We ran Tersoff (force field) on 4H-CSi (-2.4% uniaxial strain along [0001]) and found that its volume is 10.2 Å³/atom. Measurements on unstrained CSi (R3m) find a volume of 10.33 Å³/atom (diffraction).